Simulation summary

| crystal | space group | method | mean atomic volume [Å³/atom] | measured |
|---|---|---|---|---|
| ThNCl | P4/nmm | rev-vdW-DF2 | 19.2 | - |
| CsCdP | No. 187 | HSE06 | 32.9 | - |
| ZnPd(CN)4 | I-4m2 | r2SCAN | 18.4 | - |
| YMg2Ru2 | I4/mmm | PBEsol | 17.3 | - |
| Ag₂PbI₄ | No. 97 | r2SCAN | 34.9 | - |
| LuAuAl | P-62m | r2SCAN | 19.8 | - |
| Sc₃CuN | No. 221 | r2SCAN+rVV10 | 16.5 | - |
| LaPtCd | No. 189 | r2SCAN | 23.8 | - |
| E-phase TiNiSi | - | PBE | 13.2 | volume = 13.19 Å³/atom (diffraction) |
| Li₃Ba₄Ge₃As₂ | No. 25 | PBEsol | 26.6 | - |
| LiIrPtAl | No. 216 | r2SCAN | 12.9 | - |
| RbKTeSe₂ | No. 14 | r2SCAN | 34.4 | - |
| Hg₃OCl | No. 2 | r2SCAN+rVV10 | 23.9 | Hg3OCl (C2/c): volume = 22.50 Å³/atom (diffraction) |
| Li₄MnRh₆P₆ | No. 229 | r2SCAN | 13.7 | - |
| KTlCuCl₃ | No. 63 | optB86b-vdW | 25.5 | - |
| LiNbO3-type ZnTiO3 | R3c | r2SCAN | 10.2 | - |